First-principles data

With GGA-PBEsol, we obtain for nickel incorporated on the aluminum sublattice in ZnAl₂O₄ spinel (sublattice concentration 1/16) a substitution energy E_sub of 6.05 eV.

With HSE, we obtain for a (112̄0)-oriented Pt₂CuZn surface in R3̄m (6.9 Å thick) (remark: doubtful: it includes the strain energy of another functional's geometry) a surface energy of 1.67 J m-2.

Calculations on BaRh₂B₂ in I4/mmm with r²SCAN yield a mean atomic volume of 17.5 Å³/atom. As measured, BaRh2B2 (I4/mmm) has a volume of 17.24 Å³/atom (diffraction).

With HSE, we obtain for Zn3GaAlN4 in Cc a calculated largest energy gap near the Fermi level of 2.010 eV and a calculated HOMO-LUMO gap of 2.010 eV.

With r²SCAN, we obtain for Ir₄Zn₃Si in I4/mmm a cell length a of 4.206 Å and a c-axis lattice parameter of 12.00 Å.

With HSEsol, we obtain for a (110)-oriented Y₃Cu₄Zn₂ surface in C2/m (11.6 Å thick) a calculated band gap Eg of 0.00 eV.

With MACE-MPA-0 (machine-learned potential), we obtain for a neutral interstitial nitrogen atom in skutterudite CeFe₄As₁₂ (34-atom host supercell, chemical potentials taken from the elemental phases) a ΔEf of 1.94 eV.

Calculations on FePd₂Se₂ in Ibam with GGA-PBEsol yield a mean atomic volume of 15.3 Å³/atom.